[HSE] SrCaCu2As2 (P-3m1, trigonal): theoretical direct band gap = 1.029 eV
[HSE] indium vanadate (I4_1/a, tetragonal): theoretical direct band gap = 3.347 eV, hole effective mass mh* harmonically averaged over directions = 1.767 m0
[GW (G0W0@PBE)] CaTiPb2O6 (P4mm): theoretical direct band gap = 2.468 eV
[mBJ] BeZn3Te4 (P-4m2, tetragonal): theoretical direct band gap = 2.724 eV
[HSE] silica (P6_322, hexagonal), -2% uniaxial strain along [1-100]: theoretical direct band gap = 7.409 eV, E_strained − E_unstrained = 1.914 meV per atom, uniaxial stress (+ tensile, − compressive) = -1.521 GPa [expt.: unstrained SiO2 (P42/mnm): optical gap = 8.75 eV (single crystal, 290 K, optical absorption threshold)]
[HSE] W2CrSe4Te2 (P3m1, trigonal), at 4 GPa: theoretical direct band gap = 1.299 eV
[HSE06+D3] C8H6N2O2S4 (P-1, triclinic), at 2 GPa: theoretical direct band gap = 1.769 eV
[PBEsol0] TlZnCdBO3Cl2 (R3, rhombohedral), at 0.5 GPa: theoretical direct band gap = 6.074 eV
[evGW0@r²SCAN] krypton (Im-3m, cubic): theoretical direct band gap = 12.22 eV [expt.: Kr (solid, Fm-3m): band gap = 11.61 eV]
[QSGW] huanzalaite (magnesium tungstate): theoretical direct band gap = 6.353 eV [expt.: optical gap = 4.17 eV (at an unstated temperature, by ultraviolet–visible spectroscopy, on a sample made by solid-state reaction)]
[DFT-LDA] silver gallium sulfide (P3m1, trigonal), +3% uniaxial strain along [11-20], other dimensions held: theoretical direct band gap = 0.769 eV [expt.: unstrained AgGaS2 (I-42d): band gap = 2.7 eV (77 K, photoluminescence excitation)]
[HSE] chalcopyrite cadmium germanium phosphide (I-42d, tetragonal), +4.5% biaxial strain in the (001) plane: theoretical direct band gap = 1.316 eV, E_strained − E_unstrained = 25.77 meV per atom, mean in-plane stress σ∥ (positive = tensile) = 3.913 GPa [expt.: unstrained CdGeP2 (chalcopyrite, I-42d): band gap = 1.8 eV (298 K)]
[WC] mercury(II) cyanamide (R-3m, rhombohedral): theoretical direct band gap = 1.260 eV
[HISS] MnBGe (P2_1/m, monoclinic) (remark: doubtful): theoretical direct band gap = 1.029 eV
[HSE] Rb2KCu3Bi2 (R-3m, rhombohedral), on the lattice of Rb2KCu3Sb2: theoretical direct band gap = 1.809 eV, 50th-percentile optical transition energy = 3.550 eV
[DSH+SOC] C8H20Cu2I2N4S4 (P-1): theoretical direct band gap = 4.951 eV
[TPSSh] Ba5TaSb3O15 (P3m1): theoretical direct band gap = 2.137 eV
[GFN1-xTB (tight binding)] CSi5 (R32, rhombohedral), +0.5% biaxial strain in the (0001) plane: theoretical direct band gap = 0.563 eV
[r²SCANh] Cd2Hg3ZnTe6 (Cm, monoclinic), at 4 GPa: theoretical direct band gap = 0.936 eV
[r²SCAN] Rb2CuAgHfTe4 (C222, orthorhombic), at 4 GPa: theoretical direct band gap = 1.759 eV
[GLLB-SC] N2O (Pnma), +3.38% shear strain between [001] and [100]: theoretical direct band gap = 9.047 eV
[HISS+SOC] C4H5IN2O (P-1, triclinic), -4.5% biaxial strain in the (010) plane, other dimensions held: theoretical direct band gap = 5.346 eV
[HSE06+D3] carbon disulfide (Cmce, orthorhombic), -1.6% biaxial strain in the (001) plane: theoretical direct band gap = 4.289 eV, 50th-percentile optical transition energy = 5.288 eV
[HSE] AuRhO2 (R-3m, rhombohedral), +1.8% shear strain between [1-100] and [0001] (remark: doubtful): theoretical direct band gap = 3.012 eV